Compound & Space group & System & observed & Functional & Remark & Result \\
\hline
Pd3In & Pm-3m & - & - & HSEsol & - & calculated band-gap energy 0.00 eV \\
monoclinic InGa$_3$NSb$_3$ & Cm & - & - & TPSS & - & density of states within about 0.2 eV of the Fermi energy 0.375 states/eV per atom \\
rhombohedral Ti$_2$NP & R3m & - & - & DFT (LDA) & - & density of states within about 0.2 eV of the Fermi energy 0.129 states/eV per atom \\
Cs4Au4Se2TeS & Imm2 & on the lattice of Rb4Au4Se2TeS & - & DFT-HSE06 & without LO-TO splitting & highest-frequency Γ mode without LO–TO splitting 332 cm^-1 \\
trigonal SnPtS$_2$Se$_2$ & P$\bar{3}$m1 & (0001) biaxial strain, ε = +1% & - & rVV10 & - & cell volume per atom 22.8 Å3/atom \\
HfCdZn & P4/nmm & - & - & DFT-PBEsol & - & in-plane ρ$_0$ × λ (⊥ c) 12.31 10⁻¹⁶ Ω m²; c-axis resistivity–mean free path product 24.02 10⁻¹⁶ Ω m²; ν$_H$ 0.306; isotropic aggregate V$_P$ 3.736 km s⁻¹; v$_t$ (polycrystal) 1.977 km s⁻¹; θ$_D$ from elastic constants 248.7 K \\
monoclinic La$_2$AgZn$_3$ & Cm & - & - & DFT-HSE06 & - & ΔE$_f$ -0.36 eV atom⁻¹ \\
hexagonal CsZnSb & P$\bar{6}$m2 & - & - & DFT-HSE06 & - & θ$_D$ from elastic constants 187.3 K \\
YMoN3 & Cmcm & - & - & DFT-r2SCAN & - & lowest ω$_{opt}$(Γ) (< 0 if imaginary) 94.31 cm^-1 \\
Al5P3BiSb & R3m & - & - & SOGGA & - & calculated band-gap energy 0.00 eV \\
zinc-blende PbS & - & - & PbS (Fm-3m): volume = 26.15 Å³/atom (diffraction) & DFT-PBEsol & - & cell volume per atom 34.9 Å3/atom \\
orthorhombic TiAuZnGa & Pmmm & - & - & PBEsol+DMFT & - & long-time d-shell moment in the paramagnet (maximum over sites) 0.234 μ_B; maximum instantaneous local moment of a d shell 1.700 μ_B; quasiparticle mass enhancement 1.204 \\